Pb3Ga10GeO20 (C2/m): calculated and measured properties

Volume
- calculated, r2SCAN meta-GGA: 13.02 Å³/atom
- measured: 12.95 Å³/atom (diffraction)